First-principles data

* SiSrZn (I41md, #109): PET-MAD-S 1.6 (machine-learned potential) lowest optical phonon frequency at Γ (imaginary shown as negative) 99.83 cm⁻¹
* Ag2KO4V (I-42m, #121), at 2.5 GPa: DFT-r2SCAN static dielectric constant κ 12.5
* AgGeInS3Te (P1, #1): DFT-r2SCAN E_f -0.44 eV per atom
* AlMnNiPt (F-43m, #216): DFT-r2SCAN theoretical density 10.36 g/cc, average nearest-neighbor distance 2.595 Å, lattice parameter along the a axis 5.993 Å, avg. NN distance at the Ni site (8 neighbors) 2.595 Å
* GeSi5 (P3m1, #156): SCAN+rVV10 volume 20.3 Å^3/atom
* Mg3Mn2Y4Zn3 (I4/mmm, #139): DFT-PBEsol (remark: doubtful: the cell and its end members may not have kept one structure) E_mix (ref. Mg3Y2Mn and Zn3Y2Mn, both P4/mmm) 32.92 meV per atom
* Al3As3BSb (P3m1, #156): DFT-HSE06 Voigt–Reuss–Hill shear modulus 40.95 GPa, E_VRH 103.8 GPa, C11 122.6 GPa, C12 49.53 GPa, C13 37.09 GPa, C33 184.8 GPa
* PtB (I4/mmm): rev-vdW-DF2 volume 13.9 Å^3/atom; vs lab value: PtB (P63/mmc): volume = 9.91 Å³/atom (diffraction)